{"compound": "tetragonal ZnMo", "space_group": "#139", "system": "under biaxial strain of +2% in the (100) plane, other dimensions fixed", "method": "HSE06", "theoretical energy gap [eV]": 0.00}
{"compound": "Ni5Si", "space_group": "P-62m", "system": "+2.25% uniaxial strain along [11-20]", "method": "PBEsol", "theoretical energy gap [eV]": 0.00}
{"compound": "rhombohedral InAgSeTe", "space_group": "#160", "system": "under biaxial strain of +2.4% in the (0001) plane, other dimensions fixed", "method": "LAK", "theoretical energy gap [eV]": 0.00}
{"compound": "cubic N", "space_group": "#205", "experiment": "N2 (Pa-3): optical gap = 8.5 eV (film, 6 K, VUV absorption)", "method": "LDA", "theoretical energy gap [eV]": 6.72}
{"compound": "monoclinic Pb3Ge5Se2Te6", "space_group": "#8", "method": "sX-LDA", "theoretical energy gap [eV]": 0.61}
{"compound": "La4Bi3Te", "space_group": "P2/c", "system": "-0.5% biaxial strain in the (100) plane", "method": "PBEsol", "theoretical energy gap [eV]": 0.00}
{"compound": "tetragonal AlGa3In4As8", "space_group": "#115", "system": "+3% [110] uniaxial strain, lateral dimensions fixed", "method": "HSE06", "theoretical energy gap [eV]": 0.63}
{"compound": "orthorhombic GaScYLaC", "space_group": "#47", "system": "(001) plane strained biaxially by -0.8%", "method": "PBEsol", "theoretical energy gap [eV]": 0.00}